Simulation summary

Formula; Space group; Case; Method; Cell volume per atom [A^3/atom]; experimental value
Pb2SeTe; P4mm; -1% uniaxial strain along [001]; r2SCAN meta-GGA; 32.4; -
strontium hafnium zirconium oxide Sr2HfZrO6; #123; -; MACE-MPA-0 (machine-learned potential); 14.5; -
intermetallic TaMoCuAl5; #123; -3% biaxial strain parallel to (001); SevenNet-0 (machine-learned potential); 14.7; -
indium aluminum phosphide In2AlP3; #156; +0.8% uniaxial deformation along [0001]; GFN1-xTB (tight binding); 24.7; -
Cd3S2Se; #156; +0.75% biaxial strain parallel to (0001); PET-OMAD-S (machine-learned potential); 26.1; -
tungsten vanadium oxide WVO4; #65; -; DFT (PBE); 10.9; -
Pb2ZrTiO6; P4mm; -2.4% biaxial strain in the (001) plane; DFT-LDA; 13.0; -
aluminum indium nitride Al2InN3; #139; -; PET-OMat-S (machine-learned potential); 10.2; -
PbSi4C5; #160; -; PET-MAD-S 1.6 (machine-learned potential); 11.9; -
intermetallic IrFe3; #65; pressure: 4 GPa; MACE-MPA-0 (machine-learned potential); 12.7; -
barium gallium vanadium oxide Ba2GaVO6; #25; -; DFT (PBE); 13.1; -
GeSi3O8; #5; -; MACE-MPA-0+D3(BJ) (machine-learned potential); 14.3; -
Cs2Pb2ClBr5; #42; -2.4% biaxial strain parallel to (010); DFT-LDA; 34.7; -
Ge4Si3; R3m; -; Tersoff (force field); 21.5; -
bismuth(III) telluride; #166; +1% biaxial strain parallel to (0001); PBE+D3(BJ); 33.7; unstrained Bi2Te3 (R-3m): volume = 33.95 Å³/atom (diffraction)
In3AlNSb3; #25; +0.5% biaxial strain parallel to (001); DFT (PBE); 28.9; -